DFT results

r2SCAN+rVV10 run on Lu2LaAlO6 (I4/m) finished: electron effective mass = 0.37 m_e
PBEsol run on CrMnO₄ (Cmmm, orthorhombic), -2.25% uniaxial strain along [100] finished: total magnetic moment per atom = 0.15 Bohr magnetons per atom; vs experimental value: unstrained Mn0.5Cr0.5O2 (alloy, orthorhombically distorted rutile, CaCl2 type, Pnnm): saturation moment per atom = 0.107 μB
LDA run on ordered In₀.₅Ga₀.₅Sb (F-43m, cubic) finished: average volume per atom = 30.8 Å3/atom
LDA run on InBNP (P3m1, trigonal) (remark: without LO-TO splitting) finished: top zone-centre optical mode = 1039 cm⁻¹
PBEsol run on antifluorite Mg₂C finished: bulk modulus B = 95 GPa; vs experimental value: bulk modulus = 87 GPa (cubic)
HSE06 run on ZnSe (P4/nmm, tetragonal) finished: calculated smallest direct gap = 2.750 eV; vs experimental value: ZnSe (F-43m): band gap = 2.7 eV (bulk)
PET-OMat-S (machine-learned potential) run on BaTiPCl (R3m, rhombohedral) (remark: without LO-TO splitting) finished: top zone-centre optical mode = 304 cm⁻¹
PBEsol run on ordered Ru₂Ge₀.₅Si₀.₅ (P-6m2, hexagonal) finished: average volume per atom = 13.4 Å3/atom
LAK run on gamma′-Fe₄C finished: average DOS within approximately ±0.2 eV of the Fermi level = 0.610 states/eV per atom, spin polarization ratio near the Fermi energy = -64.04 %, maximum atom-resolved spin moment = 3.135 μ_B
HSEsol run on Pb₃SSe₂ (C2/m, monoclinic), +2.4% biaxial strain in the (001) plane finished: calculated smallest direct gap = 0.784 eV
PBE0@PBE run on ordered Sn₀.₄Si₀.₆ (Cm, monoclinic) finished: calculated bandgap energy = 1.44 eV
HSE06@PBE run on InI (Pm-3m, cubic) finished: calculated bandgap energy = 1.42 eV
LDA run on fresnoite (Ba₂TiSi₂O₈), -2.25% biaxial strain in the (100) plane finished: elastic strain energy = 6.729 meV/atom, mean biaxial stress (tension positive) = -3.353 GPa
HSE06 run on hexagonal ZnTe (P6₃mc, hexagonal), at 2 GPa finished: calculated smallest direct gap = 2.476 eV; vs experimental value: ZnTe (P63mc): band gap = 2.3 eV (nanostructure, micro-photoluminescence of single nanowires at room temperature)
PBE run on CrMnAs₂ (Pmc2₁, orthorhombic) (remark: doubtful: it relaxed to a cell whose proportions differ from the given one's by over 8%) finished: average volume per atom = 17.0 Å3/atom
r2SCAN+rVV10 run on Pb₄S₂SeTe (Pm, monoclinic) finished: hole effective mass (harmonic mean over directions) = 0.203 m_e
MACE-MPA-0 (machine-learned potential) run on Pt₃Pd₃Sb₂ (I-4m2, tetragonal) (remark: without LO-TO splitting) finished: top zone-centre optical mode = 165 cm⁻¹
LCBOP (force field) run on hexagonal diamond (C), at 8 GPa finished: average volume per atom = 5.6 Å3/atom; vs experimental value: C (P63/mmc) at ambient pressure: volume = 5.66 Å³/atom (diffraction)
PBEsol run on Sr₃PCl₃ (Pm-3m, cubic) finished: calculated smallest direct gap = 1.466 eV
PBEsol run on delta-NbN finished: average volume per atom = 10.7 Å3/atom; vs experimental value: volume = 10.52 Å³/atom (diffraction)
AM05 run on CoPdSi₄ (R-3m, rhombohedral), -3% uniaxial strain along [0001], other dimensions held finished: calculated bandgap energy = 0.00 eV
PET-MAD-S 1.6 (machine-learned potential) run on BeCd₂HgTe₄ (Pm, monoclinic), +1.5% biaxial strain in the (010) plane finished: average volume per atom = 32.2 Å3/atom
TPSS run on CrMoN₂ (P3m1, trigonal) finished: average volume per atom = 9.2 Å3/atom
PBE run on TaNbVN₃ (Pm, monoclinic), +2.4% biaxial strain in the (100) plane, other dimensions held finished: average DOS within approximately ±0.4 eV of the Fermi level = 0.147 states/eV per atom, elastic strain energy = 27.83 meV/atom, mean biaxial stress (tension positive) = 17.52 GPa
PBE run on body-centered cubic Ni finished: Fermi-surface average of vF = 2.668 10⁵ m/s, spin polarization ratio near the Fermi energy = -64.67 %, maximum atom-resolved spin moment = 0.541 μ_B, E − E_fcc = 91.91 meV/atom; vs experimental value: Ni (Fm-3m): ordered moment = 0.6 μB (for Ni, reduced to saturation at 0 K)
PBEsol run on LaFe₂Pb₂ (I4/mmm, tetragonal) finished: formation energy = 0.12 eV atom⁻¹
PBE run on Cs₃TiF₇ (P4/mbm, tetragonal) (remark: doubtful) finished: hole effective mass (harmonic mean over directions) = 3.400 m_e
mBJ run on ordered Ge₀.₂Si₀.₈ (R3m, rhombohedral), +2% biaxial strain in the (10-10) plane finished: electron effective mass = 0.30 m_e
PBE+rVV10L run on Mo2S2SeTe (P3m1), +0.5% biaxial strain in the (0001) plane finished: average volume per atom = 20.7 Å3/atom
PET-OMat-S (machine-learned potential) run on Ta3WVC5 (R3m) finished: bulk modulus B = 319 GPa
r2SCAN run on SnSSe (P2₁/m, monoclinic) (remark: doubtful: it includes the strain energy of another functional's geometry) finished: formation energy = -0.46 eV atom⁻¹
PBE run on Cs₂RuCl₆ (Fm-3m, cubic), +1.5% uniaxial strain along [001], other dimensions held finished: maximum atom-resolved spin moment = 1.346 μ_B